Simulation summary

| Compound | Space group | System | Theory | Remark | Result | experiment |
|---|---|---|---|---|---|---|
| SnI4 | P-43m | - | PET-OMat-S+D3(BJ) (machine-learned potential) | - | volume per atom 45.0 Å^3/atom | SnI4 (Pa-3): volume = 46.07 Å³/atom (diffraction) |
| ordered Hf0.5Zr0.25Ti0.25O2 | Cm, monoclinic | +1.5% strain applied along the [001] axis | DFT-PBEsol | - | computed direct gap Eg,dir 3.065 eV | - |
| TiSiO4 | P21, monoclinic | - | rSCAN | - | heat of formation -3.14 eV atom⁻¹ | - |
| ordered CuIn0.5Ga0.5O2 | C2/m, monoclinic | - | r2SCANh+D4 | - | computed energy gap 1.62 eV | - |
| Cd3Zn3S5Se | Cm, monoclinic | under biaxial strain of +0.5% in the (001) plane | optB88-vdW | - | mh* (harmonic average over directions) 0.361 m0 | - |
| Ca2AlTaO6 | P4/mmm, tetragonal | - | HSE06@PBE | - | computed direct gap Eg,dir 4.149 eV | - |
| hcp Al | P63/mmc | +1% biaxial strain in the (0001) plane, other dimensions held | PET-OMat-S (machine-learned potential) | - | lowest zone-center optical phonon frequency (negative if imaginary) 104.2 1/cm | - |
| ordered InAs0.5Sb0.5 | C222, orthorhombic | -0.5% strain applied along the [100] axis | DFT-PBE | - | maximum first-shell In–neighbour separation r_max 3.168 Å; avg. transverse strain εT 0.131 % | - |
| Ca2BiCl | P3m1, trigonal | in the Ca2SbCl lattice | DFT-PBEsol | doubtful | one-third of the trace of the high-frequency dielectric tensor 6.444; direction-averaged n(0) 2.538 | - |
| MnTiAsBi | P3m1, trigonal | - | PBE+rVV10L | - | mean density of states in a window of roughly ±0.2 eV centred on EF 0.742 states/eV per atom; average electron speed at the Fermi level 3.162 10⁵ m/s; electron spin polarization in an energy window around EF 7.12 %; largest single-site spin moment (m_max) 3.288 Bohr magnetons | - |
| SnSSe | - | sheet, -1.5% uniaxial strain in its plane, at right angles to a shortest lattice vector | vdW-DF2 | doubtful | VBM depth below vacuum 6.79 eV | - |
| CuAu-ordered In0.5Ga0.5Sb | P-4m2, tetragonal | - | optB88-vdW | - | Voigt–Reuss–Hill shear modulus 21.06 GPa; Hill Young's modulus EH 53.89 GPa; elastic stiffness coefficient c11 70.96 GPa; elastic stiffness coefficient c12 20.16 GPa; elastic stiffness coefficient c13 30.77 GPa; elastic stiffness coefficient c33 61.54 GPa | - |